Computed values

1. Cu<sub>2</sub>HgZrSe<sub>2</sub>Te<sub>2</sub> (Fmm2), under biaxial strain of +1% in the (100) plane: MS0 calculated lowest direct bandgap 0.513 eV
2. Cd<sub>3</sub>BiClI<sub>2</sub> (Pm): LMBJ calculated lowest direct bandgap 0.961 eV
3. Ga<sub>2</sub>Al<sub>2</sub>Te<sub>3</sub>Se<sub>3</sub> (Cm): DFT-HSE06 calculated lowest direct bandgap 1.572 eV
4. GeSb<sub>2</sub>S<sub>2</sub>Te<sub>2</sub> (R3m): M06-SX calculated lowest direct bandgap 0.221 eV
5. Hg<sub>2</sub>GeTe<sub>4</sub> (I-42m): SCAN0 calculated lowest direct bandgap 1.716 eV [measured: Hg2GeTe4 (I-4): band gap = 0.4 eV (polycrystal, Goldsmid-Sharp estimate from the measured Seebeck maximum)]
6. Li2SnGeSe3S (Cm), +0.8% biaxial strain in the (100) plane: DFT-HSE06 calculated lowest direct bandgap 2.321 eV
7. CuBC<sub>4</sub>N<sub>4</sub> (P-43m), ε<sub>biax</sub> = +2.4% in the (111) plane, all other strains zero: DFT-PBEsol calculated lowest direct bandgap 3.321 eV
8. AlCl₂I (C2/m): CAM-B3LYP calculated lowest direct bandgap 7.835 eV
9. MgO (Fm-3m): HSE06@PBE calculated lowest direct bandgap 6.516 eV [measured: band gap = 7.8 eV (rock-salt, approximate)]
10. Sr<sub>2</sub>Ca<sub>2</sub>Cd<sub>2</sub>P<sub>2</sub>BiSb (Cm): CAM-B3LYP+SOC calculated lowest direct bandgap 3.058 eV
11. Ga<sub>3</sub>AlSbP<sub>3</sub> (Pm), at the lattice parameters of Ga<sub>3</sub>AlSbAs<sub>3</sub>: DFT-PBEsol (remark: doubtful: the gap is so narrow that the bands may be crossed or inverted) calculated lowest direct bandgap 0.113 eV
12. SrMg<sub>5</sub>Te<sub>6</sub> (C2/m): optB86b-vdW calculated lowest direct bandgap 1.412 eV